Computed values

When Fe3Sn2 (R-3m) is measured, the net moment is 1.18 μB/atom (roughly, at 5 K). Calculations on kagome Fe3Sn2 with B3LYP yield a magnetic moment of 1.66 μB per atom.

As measured, Mn3O4 (I41/amd) has a = 5.769, c = 9.46 Å (295 K, diffraction). Calculations on Mn3O4 [I4_1/amd] with revPBE yield a lattice constant a of 5.787 Å and a lattice constant c of 9.773 Å.

Measurements on MgS (Fm-3m) find a formation enthalpy of -348 kJ/mol (niningerite, 298.15 K). With optB88-vdW, we obtain for rock-salt MgS [Fm-3m] a formation energy of -1.62 eV per atom.

Experiment gives NdN (Fm-3m) a = 5.15 Å (NaCl type). With PBE, we obtain for NdN [Fm-3m] a lattice constant a of 5.167 Å.

In the lab, HfV2 (Fd-3m) shows a C44 of 17 GPa (Laves C15, 200 K). Calculations on C15 HfV2 [Fd-3m] with vdW-DF3-opt2 yield an elastic constant C33 of 161 GPa, an elastic constant C44 of 2.8 GPa and an elastic constant C66 of 2.8 GPa.

In the lab, MnF2 (P42/mnm) shows a formation enthalpy of -189 kcal/mol (single crystal, 298 K). With PBEsol, we obtain for rutile MnF2 a formation energy of -2.22 eV per atom.

In the lab, HgCr2S4 (Fd-3m) shows a = 10.237 Å (spinel). Calculations on spinel HgCr2S4 with r²SCAN yield a lattice constant a of 10.307 Å.

Calculations on Laves phase RbBi2 with vdW-DF-cx yield a volume of 35.8 Å³ per atom.

Experimentally, GdAlO3 (Pnma) has a shear modulus of 120 GPa (perovskite, isotropic aggregate value). Calculations on GdAlO3 perovskite with RPBE yield an isotropic shear modulus of 102 GPa, an isotropic Young's modulus of 255 GPa, an isotropic Poisson's ratio of 0.251, an elastic constant C11 of 260 GPa, an elastic constant C12 of 113 GPa and an elastic constant C13 of 99.6 GPa.

Measurements on BeTe (F-43m) find a = 5.626 Å (sphalerite, 298 K). With rVV10, we obtain for BeTe [F-43m] a lattice constant a of 5.699 Å.

Experiment gives NdB6 (Pm-3m) a bulk modulus of 205 GPa (200 K, from elastic constants). Calculations on NdB6 [Pm-3m] with PBE0 yield a bulk modulus of 184 GPa.

With r²SCAN, we obtain for tetragonal AgInS2 a formation energy of -0.58 eV per atom.